{"formula": "cadmium(II) chloride (CdCl₂)", "sg": "#122", "xc": "DFT-PBE", "calculated direct band gap [eV]": 3.353, "measured": "CdCl2 (R-3m): band gap 6.4 eV (single crystal, near-normal-incidence reflectance)"}
{"formula": "GeS", "case": "sheet, +1.5% uniaxial strain along a shortest lattice vector", "xc": "SevenNet-0 (machine-learned potential)", "strain-induced change in total energy [meV atom⁻¹]": 0.356, "in-plane uniaxial stress (+ tensile, − compressive) [N/m]": 0.186}
{"formula": "lead calcium fluoride (PbCa₂F₆)", "sg": "#164", "xc": "DFT-PBEsol", "crystal density [g/cm³]": 5.085, "mean nearest-neighbour distance [angstrom]": 2.351, "unit-cell parameter a [angstrom]": 3.951, "cell parameter along the c axis [angstrom]": 9.695, "⟨d⟩ from the Pb site to its 8 NNs [angstrom]": 2.512}
{"formula": "rock-salt silver(I) bromide", "sg": "#225", "xc": "DFT-PBE", "directionally averaged hole effective mass (harmonic mean) [m_e]": 0.581, "measured": "hole mass 1.1 m_e"}
{"formula": "trizinc diarsenide (Zn₃As₂)", "sg": "#224", "xc": "SCAN", "calculated energy gap [eV]": 0.00, "measured": "Zn3As2 (I41/acd): band gap 1.0 eV"}
{"formula": "praseodymium nickel titanium oxide (Pr₂NiTiO₆)", "sg": "#225", "xc": "DFT-PBEsol", "highest spin moment of any atom [μB]": 2.030}
{"formula": "GaAlAsSb", "sg": "P3m1", "xc": "DFT-HSE06", "calculated energy gap [eV]": 0.83}
{"formula": "intermetallic Ni₆GaBi", "sg": "#25", "case": "+4.5% isotropic strain within the (010) plane", "xc": "DFT-PBE", "unit-cell parameter a [angstrom]": 4.419, "b-axis lattice constant [angstrom]": 5.155, "cell parameter along the c axis [angstrom]": 4.710, "crystal density [g/cm³]": 9.764, "mean nearest-neighbour distance [angstrom]": 2.512, "d_min(Ni–first shell) [angstrom]": 2.439}
{"formula": "ZrNi₃GeSi₃", "sg": "#6", "xc": "revPBE", "calculated energy gap [eV]": 0.00}
{"formula": "diamond cubic elemental silicon", "sg": "#227", "case": "under 1.5 GPa", "xc": "PET-OMAD-S (machine-learned potential)", "longitudinal wave velocity of the polycrystalline aggregate [km/s]": 8.280, "polycrystalline transverse sound velocity [km/s]": 4.635, "elastic Debye temperature θD [K]": 568.4, "measured": "Si (Fd-3m) at ambient pressure: longitudinal speed of sound 8.429 km/s, transverse speed of sound 5.4 km/s, Debye temperature 649 K (0 K, from elastic constants)"}
{"formula": "ordered Ga₀.₅Al₀.₅BN₂", "sg": "#156", "xc": "DFT-PBEsol", "conduction-band effective mass [m_e]": 0.48}
{"formula": "MgCd3Se2Te2", "sg": "P3m1", "xc": "PBE+D3", "calculated direct band gap [eV]": 0.461}
{"formula": "Mg6CdZnO8", "sg": "P2/m", "case": "+0.5% biaxial strain in the (010) plane", "xc": "vdW-DF-C09", "strain-induced change in total energy [meV atom⁻¹]": 0.536, "mean biaxial stress (tension positive) [GPa]": 1.707}
{"formula": "InGaNSb", "sg": "P3m1", "xc": "PET-OMAD-S (machine-learned potential)", "ΔHf [eV/atom]": 0.10}
{"formula": "rutile NbO2", "sg": "P42/mnm", "case": "at 6 GPa", "xc": "DFT-r2SCAN", "unit-cell parameter a [angstrom]": 4.911, "cell parameter along the c axis [angstrom]": 2.865, "crystal density [g/cm³]": 6.005, "mean nearest-neighbour distance [angstrom]": 1.988, "d_min(Nb–first shell) [angstrom]": 1.988, "maximum distance from Nb to its first-shell neighbors [angstrom]": 2.063, "measured": "NbO2 (rutile type, P42/mnm) at ambient pressure: density 5.9 g/cm³; NbO2 (rutile, P42/mnm) at ambient pressure: a = 4.84 Å"}
{"formula": "cesium strontium chloride (CsSrCl₃)", "sg": "#8", "case": "-0.75% [100] uniaxial strain", "xc": "DFT-PBEsol", "conduction-band effective mass [m_e]": 0.41}